Calculated properties

[DFT (r2SCAN)] hexagonal CePt₂Al₃ in P6/mmm, at the lattice parameters of CeNi₂Al₃: mean density of states in a window of roughly ±0.2 eV centred on EF = 0.697 states/eV per atom
[SOGGA] orthorhombic MnAlGe (manganese aluminum germanide) in Pmmn, FM configuration: mean density of states in a window of roughly ±0.4 eV centred on EF = 0.576 states/eV per atom, spin polarisation of the electronic states near the Fermi level = -38.61 %, largest atomic spin magnetic moment = 1.777 μ_B; vs observed: MnAlGe (P4/nmm): ordered moment 1.4 μB (powder, for Mn, neutron diffraction)